{"compound": "EuI2", "space_group": "Pnma", "expt.": "EuI2 (P21/c): formation enthalpy -574.6 kJ/mol (298 K, Knudsen effusion); EuI2 (monoclinic, P21/c): density 5.5 g/cm³ (298 K)", "method": "r2SCAN+rVV10", "energy above hull [meV/atom]": 0.0, "cohesive energy [eV/atom]": 3.62, "density [g/cm³]": 5.53, "formation energy with spin-orbit coupling [eV/atom]": -1.833}
{"compound": "orthorhombic V3CoRh2", "space_group": "No. 65", "method": "r2SCAN meta-GGA", "bulk modulus [GPa]": 212}
{"compound": "Ba6AgIn2N", "space_group": "P21/c", "method": "r2SCAN meta-GGA", "states at the Fermi level per eV per atom of its element (Ba 5d)": 0.34, "states at the Fermi level per eV per atom of its element (Ag 4d)": 0.011, "states at the Fermi level per eV per atom of its element (In 5s)": 0.014, "states at the Fermi level per eV per atom of its element (In 5p)": 0.85, "states at the Fermi level per eV per atom of its element (N 2p)": 0.055}
{"compound": "rhombohedral CsGaAl2I8", "space_group": "No. 148", "method": "r2SCAN+rVV10", "quadrupole coupling size (Ga) [MHz]": 0.747, "highest NQR line (Ga) [MHz]": 0.374, "field gradient Vzz (Al) [×10²¹ V/m²]": -0.26, "field gradient's asymmetry (Al)": 0.00, "quadrupole coupling size (Al) [MHz]": 0.926, "highest NQR line (Al) [MHz]": 0.278}
{"compound": "rhombohedral K4CaCl6", "space_group": "No. 167", "method": "r2SCAN+rVV10 shifted to the HSE06 gap", "refractive index at long wavelengths": 1.59, "electronic permittivity": 2.54, "refractive index at 589 nm": 1.61, "birefringence at long wavelengths": 0.005, "birefringence at 589 nm": 0.006, "Abbe number": 49}
{"compound": "Ra(OH)Cl", "space_group": "Pnma", "method": "r2SCAN meta-GGA", "electron effective mass [m_e]": 0.34}
{"compound": "CaAsSe3", "space_group": "P21/c", "method": "r2SCAN + SOC", "valence spin splitting [meV]": 0.00, "valence spin splitting coefficient α [eV Å]": 0.00, "conduction spin splitting [meV]": 0.00, "conduction spin splitting coefficient α [eV Å]": 0.00}
{"compound": "orthorhombic Y4InTe3", "space_group": "No. 65", "method": "r2SCAN+rVV10", "formation energy [eV/atom]": -1.35}
{"compound": "monoclinic SrZn3In9", "space_group": "No. 12", "method": "r2SCAN meta-GGA", "formation energy [eV/atom]": -0.09}
{"compound": "tetragonal Sc4PdIn3", "space_group": "No. 123", "method": "r2SCAN meta-GGA", "mean Bader basin volume (Sc) [Å³]": 12.9, "mean Bader basin volume (Pd) [Å³]": 25.7, "mean Bader basin volume (In) [Å³]": 31.0}
{"compound": "orthorhombic Pt2ZrGa", "space_group": "No. 63", "method": "r2SCAN meta-GGA", "plasma frequency [eV]": 3.73, "rms Fermi velocity [×10⁵ m/s]": 5.90, "resistivity times mean free path [×10⁻¹⁶ Ω m²]": 22.5, "lowest plasma frequency [eV]": 2.02, "highest plasma frequency [eV]": 5.35, "resistivity times mean free path along best axis [×10⁻¹⁶ Ω m²]": 12.0}
{"compound": "C10H18N8O14U", "space_group": "P-1", "method": "r2SCAN+rVV10", "nearest neighbours (C–H) [Å]": 1.08, "nearest neighbours (O–N) [Å]": 1.21, "nearest neighbours (C–N) [Å]": 1.33, "nearest neighbours (U–O) [Å]": 1.77}
{"compound": "orthorhombic MgSn", "space_group": "No. 59", "method": "r2SCAN meta-GGA", "permittivity at 633 nm (ε1)": -3.4, "permittivity at 633 nm (ε2)": 44}
{"compound": "RbTlSe", "space_group": "P21/m", "method": "r2SCAN + SOC", "valence spin splitting [meV]": 0.00, "valence spin splitting coefficient α [eV Å]": 0.00, "conduction spin splitting [meV]": 0.00, "conduction spin splitting coefficient α [eV Å]": 0.00}
{"compound": "monoclinic ordered Ra2CuO2I0.5Br0.5", "space_group": "No. 10", "method": "r2SCAN+rVV10", "nearest neighbours (Cu–O) [Å]": 1.78, "nearest neighbours (Ra–O) [Å]": 2.64, "nearest neighbours (Ra–Br) [Å]": 3.59, "nearest neighbours (Ra–I) [Å]": 3.63}
{"compound": "triclinic C9H14O3", "space_group": "No. 2", "method": "r2SCAN+rVV10", "volume [Å³/atom]": 8.5}
{"compound": "monoclinic YAg2ScS4", "space_group": "No. 10", "method": "r2SCAN shifted to the HSE06 gap", "refractive index at 589 nm (nearly perpendicular to the ab plane)": 2.72, "refractive index at 589 nm (at 3° from a)": 2.80, "refractive index at 589 nm (along b)": 2.86}
{"compound": "tetragonal La6FeIn2", "space_group": "No. 139", "method": "r2SCAN meta-GGA", "mean Bader basin volume (La) [Å³]": 28.8, "mean Bader basin volume (Fe) [Å³]": 19.6, "mean Bader basin volume (In) [Å³]": 46.2}
{"compound": "YMnCo", "space_group": "Imma", "method": "r2SCAN meta-GGA", "nearest neighbours (Co–Co) [Å]": 2.60, "nearest neighbours (Mn–Co) [Å]": 2.60, "nearest neighbours (Y–Co) [Å]": 2.91}
{"compound": "tetragonal Ca2Ga3Al4Ge", "space_group": "No. 115", "method": "r2SCAN meta-GGA", "field gradient Vzz (Ca) [×10²¹ V/m²]": 0.64, "field gradient's asymmetry (Ca)": 0.58, "quadrupole coupling size (Ca) [MHz]": 0.627, "highest NQR line (Ca) [MHz]": 0.130, "field gradient Vzz (Ge) [×10²¹ V/m²]": -7.86, "field gradient's asymmetry (Ge)": 0.00}
{"compound": "AcPtSn2", "space_group": "Cmcm", "method": "r2SCAN meta-GGA", "electrons per atom (filled shells, Ac 6d)": 2.2, "band centre from the Fermi level (filled shells, Ac 6d) [eV]": -2.77, "electrons per atom (filled shells, Ac 5f)": 0.4, "band centre from the Fermi level (filled shells, Ac 5f) [eV]": -3.28, "electrons per atom (filled shells, Pt 5d)": 9.0, "band centre from the Fermi level (filled shells, Pt 5d) [eV]": -3.73}
{"compound": "Sc4Ni2C5", "space_group": "Pmm2", "method": "r2SCAN meta-GGA", "volume [Å³/atom]": 11.8}
{"compound": "trigonal Dy2TmN3", "space_group": "No. 164", "method": "r2SCAN shifted to the HSE06 gap", "remark": "4f levels left out", "theoretical onset above band gap [eV]": 0.46, "onset of direct absorption at 10 per μm [eV]": 1.43, "direct absorption at 589 nm [per μm]": 21, "efficiency of an ideal solar cell 0.5 μm thick by direct absorption [%]": 18.8}
{"compound": "monoclinic KDySiS4", "space_group": "No. 4", "method": "r2SCAN meta-GGA", "mean Bader charge (K) [e]": 0.86, "mean Bader charge (Dy) [e]": 2.00, "mean Bader charge (Si) [e]": 2.72, "mean Bader charge (S) [e]": -1.39}